Simulation summary

rigid-ion Morse (force field) run on Mg3ZnO4 in R-3m, -0.5% uniaxial strain along [11-20] finished: min. optical phonon freq. at Γ (imag. as negative) = 131.0 1/cm
PBE run on InScO3 in P63/mmc, on the lattice of InAlO3 finished: min. optical phonon freq. at Γ (imag. as negative) = 66.25 1/cm, ε∞ (isotropic average) = 4.411, mean long-wavelength refractive index = 2.100, Δn (ne − no) = -0.015
PBEsol run on wurtzite carborundum finished: min. optical phonon freq. at Γ (imag. as negative) = 253.3 1/cm, ε∞ (isotropic average) = 7.157, mean long-wavelength refractive index = 2.675, Δn (ne − no) = 0.071; vs expt.: electronic permittivity 6.51 (in the basal plane, long-wavelength limit of Cauchy fit to measured indices), refractive index 2.6686 (2H, at 500 nm); SiC (6-layer polytype, P63mc): size of the birefringence 0.043 (at 589 nm, Thibault's sodium-light value)
PET-OMat-S (machine-learned potential) run on trigonal Sn2GeSeTe2 in P3m1 finished: min. optical phonon freq. at Γ (imag. as negative) = 43.39 1/cm